Calculated properties

* tetragonal CaTiO3 in I4/mcm, #140, +0.75% uniaxial strain along [100]: PBEsol volume 11 Å³ per atom [expt.: unstrained CaTiO3 (I4/mcm): volume = 11.76 Å³/atom (298 K, diffraction)]
* rock-salt GeC in Fm-3m: PET-OMAD-S (machine-learned potential) volume 10 Å³ per atom
* ordered CuCl0.5Br0.5 in P3m1, #156: PBEsol volume 20 Å³ per atom
* MgCd3Zn3Se7 in R3m: PET-OMat-S (machine-learned potential) volume 27 Å³ per atom
* ordered Ta0.25Nb0.75Co2 in P3m1, #156, spins ferromagnetic: PBEsol volume 12 Å³ per atom
* BaSrRu2O6 in Imm2, -2.4% biaxial strain in the (001) plane: MACE-MPA-0 (machine-learned potential) volume 13 Å³ per atom
* Ge4S3Se5 in C2: LDA volume 24 Å³ per atom
* TaP in P-62m, #189: vdW-DF-cx volume 18 Å³ per atom
* Co2IrAl in Immm, #71: PBEsol volume 12 Å³ per atom
* spinel Sn3N4 in Fd-3m, #227: PBEsol volume 13 Å³ per atom
* rhombohedral perovskite LaGaO3, -1.5% biaxial strain in the (0001) plane: MACE-MPA-0 (machine-learned potential) volume 12 Å³ per atom [expt.: unstrained LaGaO3 (R-3c): volume = 11.91 Å³/atom (diffraction)]
* Ge3N4 in I-43d, #220: PET-MAD-S 1.6 (machine-learned potential) volume 11 Å³ per atom